Computed values

DFT-HSE06 gives Li2ThF6 in Fm-3m, #225 a formation energy per atom of -3.54 eV/atom.
DFT-r2SCAN predicts that NaYGeSe4 in P21 has a formation energy per atom of -1.22 eV/atom.
DFT-r2SCAN predicts that Zr2PoO6 in P-31m, #162 has a formation energy per atom of -2.74 eV/atom.
r2SCAN+D4 gives CuTaBr3Cl3 in R3, #146 a formation energy per atom of -1.12 eV/atom.
DFT-PBEsol predicts that Hg3In in Pm-3m has a formation energy per atom of -0.02 eV/atom.
DFT-r2SCAN gives SrIrGe3 in I4mm a formation energy per atom of -0.58 eV/atom.
DFT-r2SCAN gives CsPd2P2 in P4/mmm, #123 a formation energy per atom of -0.50 eV/atom.
DFT-r2SCAN predicts that RhIrBe2 in Fm-3m, #225 has a formation energy per atom of -0.61 eV/atom.
DFT-r2SCAN predicts that Th2N2Te in P-3m1, #164 has a formation energy per atom of -2.00 eV/atom.
DFT-r2SCAN gives ScCo2Be in Fm-3m a formation energy per atom of -0.01 eV/atom.
DFT-r2SCAN gives SmCrSe3 in Pnma, #62 a formation energy per atom of -1.51 eV/atom.
r2SCAN+D3 gives Sc(NH2)3 in P-1, #2 a formation energy per atom of -0.69 eV/atom.
DFT-r2SCAN gives Li4PdHg2Cd in R-3m a formation energy per atom of -0.35 eV/atom.
DFT-r2SCAN gives Li2Ga in Cmcm, #63 a formation energy per atom of -0.32 eV/atom. When it is measured, the formation enthalpy is -73.8 kJ/mol (by direct reaction calorimetry).
r2SCAN+rVV10 predicts that CaInSnH in P3m1, #156 has a formation energy per atom of -0.38 eV/atom.
r2SCAN+U+rVV10 predicts that W2O5Cl2 in Cmm2 has a formation energy per atom of -1.86 eV/atom.
DFT-r2SCAN gives clinocervantite (diantimony tetroxide) a formation energy per atom of -1.50 eV/atom. Experiment gives Sb2O4 (orthorhombic, Pna21) a formation enthalpy of -214 kcal/mol (298 K).
DFT-r2SCAN predicts that CsCl-type CaHg in Pm-3m, #221 has a formation energy per atom of -0.60 eV/atom. In the lab, it shows a formation enthalpy of -114 kJ/mol (298 K, Knudsen effusion mass spectrometry).
DFT-r2SCAN gives Ni5Al3 in Cmmm, #65 a formation energy per atom of -0.56 eV/atom.
r2SCAN+rVV10 gives Ca2N (dicalcium nitride) in R-3m, #166 a formation energy per atom of -0.93 eV/atom.
DFT-PBEsol gives CaMgIn2 in Fm-3m, #225 a formation energy per atom of -0.34 eV/atom.
r2SCAN+rVV10 gives BaSbSe2I in P212121, #19 a formation energy per atom of -1.23 eV/atom.
rev-vdW-DF2 predicts that ScSCl in P3m1, #156 has a formation energy per atom of -2.11 eV/atom.
r2SCAN+rVV10 predicts that Hg3ZrSe2Cl6 in P21/c, #14 has a formation energy per atom of -1.28 eV/atom.